Computed values

* lawsonite (CaAl₂Si₂O₇(OH)₂·H₂O) (No. 63): revPBE+D3 V/N 8.9 Å^3/atom [lab value: volume = 8.88 Å³/atom (295 K, diffraction)]
* spinel cadmium dichromium tetraoxide (No. 227): RPBE ω_max(Γ) with LO-TO splitting 626 1/cm
* normal spinel zinc iron oxide: HSE06+D3 (remark: the highest polar mode's) zone-center transverse-optic mode frequency ωTO 544 1/cm
* B19 TiPt (No. 51): DFT-HSE06 V/N 15.4 Å^3/atom [lab value: TiPt (Pm-3m): volume = 16.26 Å³/atom (diffraction)]